Computed values

ZnHg5S2Te4 (P3m1) by MACE-MPA-0 (machine-learned potential) → volume 32.5 Å³/atom
strontium aluminum tantalum oxide Sr2AlTaO6 (R-3, rhombohedral) by HSE → volume 11.8 Å³/atom
V-Pt compound VPt (Cmmm, orthorhombic) by r²SCAN → volume 14.1 Å³/atom; vs lab value: VPt (P4/mmm): volume = 14.08 Å³/atom (diffraction)
zirconium telluride ZrTe2 (C2/m, monoclinic) by GGA-PBEsol → volume 29.2 Å³/atom
Ba2SrSiCl2 (Immm, orthorhombic) by optB88-vdW → volume 34.9 Å³/atom
Ta2Si (I4/mcm), -1.5% biaxial strain in the (001) plane by r²SCAN → volume 15.8 Å³/atom
barium nitride Ba2N (P4/nmm, tetragonal) by vdW-DF2 → volume 46.6 Å³/atom; vs lab value: Ba2N (R-3m): volume = 35.03 Å³/atom (293 K, diffraction)
sodium aluminum hafnium oxide NaAlHf2O6 (R3, rhombohedral) by HSE → volume 11.5 Å³/atom
Al3P2As (P-4m2, tetragonal) by GGA-PBEsol → volume 21.2 Å³/atom
strontium zirconium aluminum oxide Sr2ZrAlO6 (Fm-3m, cubic) by PET-OMAD-S (machine-learned potential) → volume 12.3 Å³/atom
Hf2SnS6 (P-3m1), at 0.5 GPa by r²SCAN+D3(BJ)+SOC → volume 22.2 Å³/atom
HfZr2S2Se2Te2 (Cm), -1.2% biaxial strain in the (001) plane by rVV10 → volume 26.9 Å³/atom
Cs2NaAlBr6 (Fm-3m) by r²SCAN → volume 32.4 Å³/atom
SnSb3 (Pmm2) by PET-MAD-S 1.6 (machine-learned potential) → volume 30.7 Å³/atom
Ta3Ir2NiZnAl2 (Amm2, orthorhombic) by r²SCAN → volume 15.0 Å³/atom
La2Ga2O2Se3S (Pmc21, orthorhombic) by GGA-PBEsol → volume 19.3 Å³/atom
MgSnO3 (R32) by PET-OMat-S (machine-learned potential) → volume 11.7 Å³/atom
K2ScBO4 (I-4, tetragonal) by GGA-PBEsol → volume 13.9 Å³/atom
tin silicide SnSi3 (R-3m, rhombohedral), (0001) biaxial strain, ε = -1.5% by HSE12s → volume 22.8 Å³/atom
LiScPb2O6 (R3), +0.8% uniaxial strain along [11-20] by r²SCAN+rVV10 → volume 12.4 Å³/atom
scandium carbide Sc2C (R-3m, rhombohedral) by PET-OMat-S (machine-learned potential) → volume 17.8 Å³/atom
GeSiO4 (Cmmm, orthorhombic), (010) biaxial strain, ε = -0.8% by vdW-DF2 → volume 9.1 Å³/atom
beryllium zinc telluride BeZn2Te3 (P3m1, trigonal), 0.5 GPa by PET-MAD-S 1.6+D3(BJ) (machine-learned potential) → volume 25.8 Å³/atom
indium telluride In2Te (Cmcm, orthorhombic), (100) biaxial strain, ε = -2% by vdW-DF-cx → volume 30.0 Å³/atom